Calculated properties

At the rev-vdW-DF2 level, hexagonal TiTa (space group P6̄m2) shows a density of electronic states g(E) within roughly 0.2 eV on either side of the Fermi level of 1.501 states/eV per atom and a mean Fermi velocity ⟨vF⟩ of 3.109 10⁵ m/s.

According to LAK, Hf4TiSi5 (space group Immm) has a density of electronic states g(E) within roughly 0.2 eV on either side of the Fermi level of 0.222 states/eV per atom.

At the LDA level, Ni3Si (space group Pm-3m) (remark: doubtful) shows a density of electronic states g(E) within roughly 0.2 eV on either side of the Fermi level of 0.426 states/eV per atom.

According to revPBE, tetragonal NiCuSi₄ (space group P4/mmm) (pressure: 6 GPa) (remark: doubtful) has a density of electronic states g(E) within roughly 0.2 eV on either side of the Fermi level of 0.342 states/eV per atom.

At the optB88-vdW level, hexagonal NaMgPt₄ (space group P6̄) shows a density of electronic states g(E) within roughly 0.2 eV on either side of the Fermi level of 0.492 states/eV per atom.

According to GGA-PBEsol, orthorhombic Hf₃MoN₂ (space group Amm2) (+3.6% uniaxial strain parallel to [001]) has a density of electronic states g(E) within roughly 0.2 eV on either side of the Fermi level of 0.555 states/eV per atom, an elastic strain energy of 19.64 meV per atom and a σ (uniaxial, tension positive) of 11.60 GPa.

At the PW91 level, orthorhombic Nb₂Ti₂CN₃ (space group Cmmm) (-2.25% uniaxial strain parallel to [001]) shows a density of electronic states g(E) within roughly 0.2 eV on either side of the Fermi level of 0.397 states/eV per atom.

At the r²SCAN level, delta-NbN shows a density of electronic states g(E) within roughly 0.2 eV on either side of the Fermi level of 0.476 states/eV per atom and a mean Fermi velocity ⟨vF⟩ of 8.586 10⁵ m/s.

According to vdW-DF-cx, cubic Ni₂InSn (space group Fm3̄m) (-1% (001) biaxial strain) has a density of electronic states g(E) within roughly 0.2 eV on either side of the Fermi level of 0.317 states/eV per atom, a mean Fermi velocity ⟨vF⟩ of 8.090 10⁵ m/s, an elastic strain energy of 1.340 meV per atom and a mean in-plane normal stress in the tension-positive convention of -1.265 GPa.

According to optB88-vdW, hexagonal NbWS₂Se₂ (space group P6̄m2) has a density of electronic states g(E) within roughly 0.2 eV on either side of the Fermi level of 0.503 states/eV per atom.

According to LDA (VWN), hexagonal TiWGe (space group P6̄2m) has a density of electronic states g(E) within roughly 0.2 eV on either side of the Fermi level of 0.898 states/eV per atom.

At the LDA level, tetragonal P₂OTe₂ (space group P4/nmm) (remark: doubtful) shows a density of electronic states g(E) within roughly 0.2 eV on either side of the Fermi level of 0.171 states/eV per atom.

At the r²SCAN level, cubic LiAg₂Pb (space group Fm3̄m) shows a density of electronic states g(E) within roughly 0.2 eV on either side of the Fermi level of 0.239 states/eV per atom and a mean Fermi velocity ⟨vF⟩ of 10.87 10⁵ m/s.

At the rev-vdW-DF2 level, orthorhombic CuGaO₂ (space group Cmc2₁) (+1% (001) biaxial strain) (remark: doubtful) shows a density of electronic states g(E) within roughly 0.2 eV on either side of the Fermi level of 0.118 states/eV per atom.

At the PBEsol+U level, PrVO3 (space group Pm-3m) (remark: doubtful: the cell isn't fully relaxed) shows a density of electronic states g(E) within roughly 0.2 eV on either side of the Fermi level of 1.528 states/eV per atom, a spin polarization near the Fermi level of 75.39 % and a maximum spin magnetic moment on a single atom of 2.144 μB. In experiments on PrVO3 (P21/c), the ordered moment is 1.62 μB (single crystal, for Pr, 10 K, single-crystal neutron diffraction).

At the GGA-PBEsol level, ScAl2 (space group Fd-3m) (on the lattice of ScCo2) shows a density of electronic states g(E) within roughly 0.2 eV on either side of the Fermi level of 0.573 states/eV per atom.

At the GGA-PBEsol level, orthorhombic In₂Sb₂Se₃Te₃ (space group Imm2) (uniaxial [001] strain of -3%, laterally clamped) (remark: doubtful) shows a density of electronic states g(E) within roughly 0.2 eV on either side of the Fermi level of 0.386 states/eV per atom.

According to GGA-PBEsol, Ni4MnFe3 (space group I4/mmm) has a density of electronic states g(E) within roughly 0.2 eV on either side of the Fermi level of 0.942 states/eV per atom, a spin polarization near the Fermi level of -32.72 % and a maximum spin magnetic moment on a single atom of 2.993 μB.

According to GGA-PBEsol, a sheet of FeCoO4 has a density of electronic states g(E) within roughly 0.2 eV on either side of the Fermi level of 0.590 states/eV per atom, a spin polarization near the Fermi level of -85.98 % and a maximum spin magnetic moment on a single atom of 1.883 μB.

According to GGA-PBE, trigonal WAlN₂ (space group P3m1) has a density of electronic states g(E) within roughly 0.2 eV on either side of the Fermi level of 0.677 states/eV per atom and a mean Fermi velocity ⟨vF⟩ of 2.429 10⁵ m/s.

At the r²SCAN level, orthorhombic Sn₂GeSi₂ (space group Imm2) (+1.2% uniaxial strain parallel to [100]) shows a density of electronic states g(E) within roughly 0.2 eV on either side of the Fermi level of 0.034 states/eV per atom, an elastic strain energy of 1.217 meV per atom and a σ (uniaxial, tension positive) of 1.250 GPa.

According to GGA-PBEsol, orthorhombic BiAlPAs (space group Pmm2) (pressure: 0.5 GPa) (remark: doubtful) has a density of electronic states g(E) within roughly 0.2 eV on either side of the Fermi level of 0.188 states/eV per atom.

At the rSCAN level, hexagonal ZrN (space group P6₃/mmc) (+1.5% uniaxial strain parallel to [112̄0]) shows a density of electronic states g(E) within roughly 0.2 eV on either side of the Fermi level of 0.257 states/eV per atom, an elastic strain energy of 3.482 meV per atom and a σ (uniaxial, tension positive) of 6.344 GPa.

According to GGA-PBE, orthorhombic Cd₂InN (space group Cmcm) has a density of electronic states g(E) within roughly 0.2 eV on either side of the Fermi level of 0.269 states/eV per atom.